At the MACE-MPA-0 (machine-learned potential) level, CsRbK2Pd2Te4 in C2, no. 5 shows a volume of 36 Å³/atom.
According to DFT-r2SCAN, ZrPdGe in Pnma, no. 62 has a volume of 17 Å³/atom.
At the DFT-PBEsol level, GdCoC2 in Cc, no. 9 shows a volume of 12 Å³/atom.
According to MACE-MPA-0 (machine-learned potential), Hg2SeS in Cm, no. 8 has a volume of 29 Å³/atom.
According to DFT-PBEsol, RbMnBr3 in P6_3/mmc, no. 194 (remark: not the ground state) has a volume of 30 Å³/atom. When it is measured, the volume is 31.43 Å³/atom (diffraction).
At the DFT-r2SCAN level, ZnAlInSiN4 in I-4, no. 82 shows a volume of 11 Å³/atom.
At the Tersoff (force field) level, Ge-III shows a volume of 22 Å³/atom. In the lab, it shows a volume of 20.45 Å³/atom (diffraction).
According to DFT-PBEsol, Pt2Te3 in C2/m, no. 12 has a volume of 23 Å³/atom. As measured, Pt2Te3 (R-3m) has a volume of 23.54 Å³/atom (diffraction).
According to PET-OMat-S (machine-learned potential), Ag2Cu5 in I4/mmm, no. 139 has a volume of 14 Å³/atom.
At the DFT-PBEsol level, Ta4CoNi in Cmme, no. 67 shows a volume of 15 Å³/atom.
At the DFT-r2SCAN level, Zr5TiZn4 in P4/mmm, no. 123 shows a volume of 19 Å³/atom.
At the DFT-PBEsol level, hcp Al in P6_3/mmc, no. 194 shows a volume of 16 Å³/atom. When Al (Fm-3m) is measured, the volume is 16.60 Å³/atom (diffraction).
At the EAM (force field) level, Ag2Al in C2/c, no. 15 shows a volume of 17 Å³/atom.
According to DFT-PBEsol, Al2B4AsP3Sb2 in Cm, no. 8 has a volume of 17 Å³/atom.
According to DFT-r2SCAN, CoRhPtAl4 in C2/m, no. 12 has a volume of 14 Å³/atom.
According to PET-OMat-S (machine-learned potential), Ta2V2GaGe in C2/m, no. 12 has a volume of 15 Å³/atom.
According to DFT-HSE06, K2MnI2Cl4 in I4/mmm has a volume of 32 Å³/atom.
According to DFT-r2SCAN, IrPt2Al4 in C2/m, no. 12 has a volume of 15 Å³/atom.
According to DFT-r2SCAN, RhNbO4 in P2/c, no. 13 has a volume of 11 Å³/atom.
At the DFT-HSE06 level, SnGe2SiSe4S4 in P2 shows a volume of 27 Å³/atom.
At the PET-OMat-S (machine-learned potential) level, TiMn3Co4 in Im-3m shows a volume of 12 Å³/atom.
According to r2SCAN+rVV10, ThCr2Si2-type RbCo2Se2 has a volume of 21 Å³/atom.
At the DFT-PBEsol level, Y4IrAg3 in P4/mmm, no. 123 shows a volume of 22 Å³/atom.
According to DFT-r2SCAN, Si8Ge5CSn2 in Pm has a volume of 21 Å³/atom.
According to DFT-r2SCAN, RaAlSiH in P3m1, no. 156 has a volume of 23 Å³/atom.
According to MACE-MPA-0 (machine-learned potential), LaY2Cu in P4/mmm, no. 123 has a volume of 28 Å³/atom.
According to DFT-PBEsol, Ba2CaB2Se5S in P1, no. 1 has a volume of 26 Å³/atom.
According to DFT-r2SCAN, GeSi5 in P2/c, no. 13 has a volume of 21 Å³/atom.
According to PET-OMat-S (machine-learned potential), CoPtNi2Si2 in P4mm, no. 99 has a volume of 12 Å³/atom.
At the DFT-r2SCAN level, Cs3PSe2S in Cm, no. 8 shows a volume of 37 Å³/atom.
According to DFT-PBEsol, BaHfF6 in Cmme, no. 67 (remark: doubtful: two programs disagree under PBEsol) has a volume of 15 Å³/atom.
According to BLYP, CuCdBi in F-43m, no. 216 has a volume of 25 Å³/atom.